{"compound": "tetragonal Pb₂ZrTiO₆", "space_group": "I4mm, #107", "method": "PBEsol", "computed minimum direct band gap [eV]": 2.599}
{"compound": "orthorhombic Ti₂NbVS₈", "space_group": "Pmmm, #47", "method": "PBEsol", "E_form [eV/atom]": -1.06}
{"compound": "rhombohedral InGaPSb", "space_group": "R3m, #160", "system": "under biaxial strain of +1.5% in the (0001) plane", "method": "MACE-MPA-0 (machine-learned potential)", "strain energy [meV/atom]": 4.449, "direction-averaged in-plane stress σip (positive for tension) [GPa]": 1.660}
{"compound": "orthorhombic YSc₂InN₄", "space_group": "Pmmm, #47", "system": "under biaxial strain of +2% in the (100) plane", "method": "MACE-MPA-0 (machine-learned potential)", "average volume per atom [A^3/atom]": 13.1}
{"compound": "rhombohedral GaAlO₃", "space_group": "R3c, #161", "system": "under biaxial strain of -1.5% in the (101̄0) plane", "method": "PBE0@PBE", "computed minimum direct band gap [eV]": 6.658, "expt.": "GaAlO3 (alloy, R-3c): band gap = 6.45 eV (film, XPS energy-loss onset)"}
{"compound": "A15 Nb3Sn", "space_group": "Pm-3n", "method": "PBE", "mass per unit volume [g/cm³]": 8.784, "mean NN distance [Å]": 2.737, "unit-cell parameter a [Å]": 5.316, "average Sn-site bond length (12 nearest neighbors) [Å]": 2.972, "expt.": "density = 8.92 g/cm³, a = 5.291 Å (Cr3Si type, 75 at.% Nb)"}
{"compound": "wurtzite LiI", "method": "PBEsol", "remark": "without LO-TO splitting", "highest optical phonon frequency at Γ [cm⁻¹]": 313, "expt.": "LiI (Fm-3m): highest zone-centre phonon = 144 cm⁻¹ (film, far-infrared transmission)"}
{"compound": "hexagonal CrSi₂", "space_group": "P6₄22, #181", "system": "uniaxially strained by +2.4% along [0001], zero transverse strain", "method": "PBEsol", "mean NN distance [Å]": 2.496, "minimum distance from Si to its nearest neighbors [Å]": 2.495, "longest Si–X distance (X = first-shell neighbor) [Å]": 2.524}
{"compound": "orthorhombic WMo₃S₈", "space_group": "Pmm2, #25", "system": "(010) in-plane biaxial strain of +2%, no out-of-plane cell relaxation", "method": "GFN1-xTB (tight binding)", "remark": "doubtful: it relaxed to a cell whose proportions differ from the given one's by over 8%", "electron effective mass [mₑ]": 0.79}
{"compound": "orthorhombic MnFePdNi₉", "space_group": "Amm2, #38", "method": "PET-OMat-S (machine-learned potential)", "remark": "without LO-TO splitting", "highest optical phonon frequency at Γ [cm⁻¹]": 278}
{"compound": "P-Ti₃AlC", "method": "r2SCAN", "average volume per atom [A^3/atom]": 14.5}
{"compound": "AlBN2", "space_group": "P-3m1", "method": "r2SCAN+rVV10", "density of states within about 0.2 eV of the Fermi energy [states/eV per atom]": 0.345}
{"compound": "MgCaCl4", "system": "sheet", "method": "PBE+D3(BJ)", "remark": "doubtful; without LO-TO splitting", "highest optical phonon frequency at Γ [cm⁻¹]": 385}
{"compound": "rhombohedral Bi", "space_group": "R3̄m, #166", "method": "PBE", "remark": "doubtful", "density of states within about 0.4 eV of the Fermi energy [states/eV per atom]": 0.186}
{"compound": "hexagonal Ni₆Ge₂P", "space_group": "P6̄2m, #189", "system": "under biaxial strain of +2% in the (0001) plane", "method": "SevenNet-l3i5 (machine-learned potential)", "strain energy [meV/atom]": 1.755, "direction-averaged in-plane stress σip (positive for tension) [GPa]": 1.103}
{"compound": "orthorhombic Ge₂BiSb₃S₈", "space_group": "C222, #21", "method": "PET-MAD-S 1.6 (machine-learned potential)", "lowest optical-branch frequency at the BZ center (negative for an imaginary mode) [cm⁻¹]": -204.1}